Simulation summary

When WO2 (P21/c) is measured, the volume is 11.09 Å³/atom (diffraction). According to PET-OMAD-S (machine-learned potential), rutile tungsten dioxide has a mean atomic volume of 11.0 A^3/atom.
At the DFT (PBEsol) level, NbVCO [R3m] shows a mean atomic volume of 10.2 A^3/atom.
At the PET-MAD-S 1.6 (machine-learned potential) level, Mg2ZnO3 [P-3m1] shows a mean atomic volume of 9.5 A^3/atom.
According to PET-MAD-S 1.6 (machine-learned potential), Al3SbAs2 [Cmc21] has a mean atomic volume of 25.0 A^3/atom.
According to MACE-MPA-0 (machine-learned potential), BaSrTiRuO6 [P4mm] has a mean atomic volume of 12.9 A^3/atom.
At the r2SCAN+rVV10 level, TaWMo [I4mm] shows a mean atomic volume of 16.3 A^3/atom.
At the DFT (PBEsol) level, Al2B4N3P3 [Cm] shows a mean atomic volume of 10.4 A^3/atom.
According to MACE-MPA-0 (machine-learned potential), cobalt digermanide (CoGe2) [P-3m1] has a mean atomic volume of 15.1 A^3/atom.
According to rev-vdW-DF2, titanium orthosilicate (TiSiO4) [Pmc21] has a mean atomic volume of 17.5 A^3/atom.
At the r2SCAN meta-GGA level, ordered GaAs0.75P0.25 [P-43m] shows a mean atomic volume of 22.1 A^3/atom.
At the DFT (PBEsol) level, Hf3S4 [C2/m] shows a mean atomic volume of 18.9 A^3/atom.
At the AM05 level, Mg3Zn3TeSe5 [P31m] shows a mean atomic volume of 25.6 A^3/atom.